{"compound": "Mg2STe", "space_group": "R3m", "system": "+4.5% biaxial strain in the (0001) plane", "method": "LAK", "average volume per atom [Å3/atom]": 30.0}
{"compound": "Na2WO2F4", "space_group": "C2/m", "method": "HSE", "remark": "without LO-TO splitting", "highest-frequency Γ mode without LO–TO splitting [cm^-1]": 932}
{"compound": "S3TeTl2Y2", "space_group": "Cm", "method": "GGA-PBEsol", "density [g/cm³]": 6.249, "average distance from each atom to its closest neighbor [Å]": 2.875, "lattice parameter a [Å]": 15.28, "b lattice parameter [Å]": 4.062, "unit cell dimension c [Å]": 7.011, "β (conventional cell) [deg]": 98.33}
{"compound": "CdZr2", "space_group": "I4/mmm", "method": "HSE", "average volume per atom [Å3/atom]": 22.5}
{"compound": "Cd3MgS3Se", "space_group": "P3m1", "system": "at 1 GPa", "method": "HSE", "average volume per atom [Å3/atom]": 25.2}
{"compound": "N6Nb2TiZr3", "space_group": "P3m1", "method": "MACE-MPA-0 (machine-learned potential)", "average volume per atom [Å3/atom]": 11.2}
{"compound": "F4N2V", "space_group": "P-1", "method": "HSE06+D3(BJ)", "calculated energy gap [eV]": 4.11}
{"compound": "EuLaPd2Sb2", "space_group": "P-3m1", "method": "HSE", "bulk modulus B0 [GPa]": 69}
{"compound": "CuIrZnZr", "space_group": "I-4m2", "system": "on the lattice of ZrIrPtZn", "method": "HSE", "calculated energy gap [eV]": 0.00}
{"compound": "Pb2SeTe", "space_group": "Pmm2", "system": "+2.4% uniaxial strain along [010], other dimensions held", "expt.": "unstrained PbSe0.5Te0.5 (alloy, Fm-3m): band gap 0.3 eV (300 K, optical gap)", "method": "HSE", "calculated minimum direct band gap [eV]": 0.867, "strain energy per atom [meV/atom]": 5.828, "uniaxial normal stress (compression negative) [GPa]": 2.265}
{"compound": "Ba2InO6P", "space_group": "Fm-3m", "system": "+0.75% biaxial strain in the (001) plane", "method": "GGA-PBEsol", "min. optical phonon freq. at Γ (imag. as negative) [cm^-1]": 134.5}
{"compound": "SSe2Sn4Te", "space_group": "Cmmm", "method": "GGA-PBEsol", "bulk modulus B0 [GPa]": 54}
{"compound": "Zr2NbMoC3", "space_group": "R3m", "method": "HSE", "average volume per atom [Å3/atom]": 12.9}
{"compound": "Al2CaLa", "space_group": "Fm-3m", "method": "GGA-PBEsol", "remark": "without LO-TO splitting", "highest-frequency Γ mode without LO–TO splitting [cm^-1]": 225}
{"compound": "BrCaO6Tl", "space_group": "P312", "system": "on the lattice of CaTlO6I", "method": "GAM", "remark": "doubtful", "total (electronic + ionic) dielectric constant": 18.8}
{"compound": "BGaTi3", "space_group": "Pm-3m", "method": "HSE", "enthalpy of formation [eV per atom]": -0.51}
{"compound": "In3Al4P4As3", "space_group": "R3m", "method": "r²SCAN", "density [g/cm³]": 4.005, "average distance from each atom to its closest neighbor [Å]": 2.448, "lattice parameter a [Å]": 4.059, "unit cell dimension c [Å]": 69.82, "⟨d⟩ from the Al site to its 4 NNs [Å]": 2.448}
{"compound": "ZrS2Br2", "space_group": "C2/m", "method": "BEEF-vdW", "min. optical phonon freq. at Γ (imag. as negative) [cm^-1]": 56.28}
{"compound": "B5N4P", "space_group": "I-4", "system": "+1.6% uniaxial strain along [001]", "method": "GGA-PBEsol", "strain energy per atom [meV/atom]": 3.014, "uniaxial normal stress (compression negative) [GPa]": 9.011}
{"compound": "Ir3Ru", "space_group": "P4/mmm", "system": "on the lattice of FeIr3", "method": "GGA-PBEsol", "density of electronic states g(E) within roughly 0.4 eV on either side of the Fermi level [states/eV per atom]": 0.860, "highest Γ-point phonon frequency of the simulation cell [cm^-1]": 262.2}
{"compound": "Mg4SnGeO8", "space_group": "F-43m", "method": "r²SCAN", "density [g/cm³]": 4.640, "average distance from each atom to its closest neighbor [Å]": 1.920, "lattice parameter a [Å]": 8.417, "mean separation ⟨d⟩ between germanium and its 4 closest neighbors [Å]": 1.806, "mean separation ⟨d⟩ between tin and its 4 closest neighbors [Å]": 1.950}
{"compound": "Co3Si", "space_group": "Pm-3m", "system": "-0.75% biaxial strain in the (111) plane", "method": "GGA-PBEsol", "average volume per atom [Å3/atom]": 10.0}
{"compound": "MgTa2Zr", "space_group": "P4mm", "system": "on the lattice of MgHf2Zr", "method": "r²SCAN", "average distance from each atom to its closest neighbor [Å]": 3.028, "⟨d⟩ from the Ta site to its 12 NNs [Å]": 3.080}
{"compound": "AlAs2B3P2", "space_group": "P3m1", "system": "+1% biaxial strain in the (0001) plane", "method": "GFN1-xTB (tight binding)", "average volume per atom [Å3/atom]": 14.7}